According to r2SCAN meta-GGA, Ba3SrTaNbO9 in No. 156 (+3% (0001) biaxial strain) has a cell volume per atom of 16.0 Å3/atom. At the PET-OMAD-S (machine-learned potential) level, CdO (cadmium(II) oxide) in No. 221 (at 12 GPa) shows a cell volume per atom of 11.2 Å3/atom. Measurements on CdO (Fm-3m) at ambient pressure find a volume of 12.95 Å³/atom (diffraction). At the DFT (PBEsol) level, Mg2CdZnS4 in P3m1 (P3m1 order with 20% unlike pairs) shows a cell volume per atom of 22.2 Å3/atom. According to DFT (PBEsol), Cd2ZnSe2Te in No. 156 has a cell volume per atom of 28.1 Å3/atom. According to DFT (PBEsol), Pb6STe5 in No. 12 (-2% (010) biaxial strain) has a cell volume per atom of 31.0 Å3/atom. At the vdW-DF-C09 level, BaAgAl2 in No. 166 shows a cell volume per atom of 26.1 Å3/atom. At the PET-OMat-S (machine-learned potential) level, FeNi5 in Cmmm shows a cell volume per atom of 10.9 Å3/atom. At the DFT (PBEsol) level, HgMg2S2Se in No. 156 shows a cell volume per atom of 24.6 Å3/atom. According to PET-OMat-S (machine-learned potential), Hg6S5Se in No. 21 has a cell volume per atom of 27.6 Å3/atom. At the DFT (PBEsol) level, Nb2PbC in P63/mmc shows a cell volume per atom of 16.1 Å3/atom. At the HSE06 hybrid DFT level, Ni12AlBi3 in No. 123 shows a cell volume per atom of 12.8 Å3/atom. According to rev-vdW-DF2, ordered GeS0.5Se0.5 in No. 31 has a cell volume per atom of 22.2 Å3/atom. At the DFT (PBEsol) level, In2Al3PAs4 in Imm2 (+2% biaxial strain in the (001) plane) shows a cell volume per atom of 24.8 Å3/atom. According to HSE06 hybrid DFT, Chevrel-phase Mo3Te4 (+0.8% (11-20) biaxial strain) has a cell volume per atom of 25.8 Å3/atom. Experimentally, unstrained Mo3Te4 (R-3) has a volume of 24.94 Å³/atom (293 K, diffraction). At the r2SCAN meta-GGA level, Mg3GaSn4 in Pmmm shows a cell volume per atom of 23.2 Å3/atom. At the HSE06 hybrid DFT level, TaPd5Si in No. 123 shows a cell volume per atom of 15.2 Å3/atom.